According to DFT-PBEsol, InSc3N4 [I4/mmm, no. 139] has a mean atomic volume of 11.6 A^3/atom.
According to PET-MAD-S 1.6 (machine-learned potential), PbGe2C [R3m, no. 160] (ε_biax = +1.6% in the (11-20) plane) has a mean atomic volume of 21.4 A^3/atom.
At the PET-OMAD-S (machine-learned potential) level, Si3C2Ge [I-4m2] (+1.6% uniaxial strain along [110]) shows a mean atomic volume of 13.3 A^3/atom.
At the DFT-PBEsol level, 4H-ZnS (ε_biax = -0.8% in the (0001) plane) shows a mean atomic volume of 19.0 A^3/atom. In the lab, unstrained ZnS (4-layer polytype, P63mc) shows a volume of 19.81 Å³/atom (diffraction).
At the DFT-r2SCAN level, Ba2ZrTiO6 [P4/mmm] (+1% uniaxial strain along [001]) shows a mean atomic volume of 13.9 A^3/atom.
According to RPBE, Pb4SnSe5 [I4/mmm, no. 139] (ε_biax = -1% in the (001) plane) has a mean atomic volume of 30.9 A^3/atom.
According to MACE-MPA-0 (machine-learned potential), CoNiB [Ima2] (-0.5% biaxial strain in the (001) plane) has a mean atomic volume of 8.7 A^3/atom.
At the GFN1-xTB (tight binding) level, columbite TiO2 (ε_biax = -0.5% in the (010) plane) shows a mean atomic volume of 9.1 A^3/atom. Experimentally, unstrained TiO2 (P42/mnm) has a volume of 10.39 Å³/atom (diffraction).
According to SevenNet-0 (machine-learned potential), Na2PO8F [P3, no. 143] (remark: doubtful) has a mean atomic volume of 18.9 A^3/atom.
According to PET-MAD-S 1.6 (machine-learned potential), LiTaO3 [Pm-3m] has a mean atomic volume of 12.1 A^3/atom. Experimentally, LiTaO3 (R3c) has a volume of 10.57 Å³/atom (293 K, diffraction).
At the MACE-MPA-0 (machine-learned potential) level, HfZrTi2O8 [Imm2, no. 44] (ε_biax = -0.8% in the (001) plane) shows a mean atomic volume of 11.7 A^3/atom.
At the DFT-PBE level, HfZr2TiN4 [Pmm2, no. 25] shows a mean atomic volume of 11.5 A^3/atom.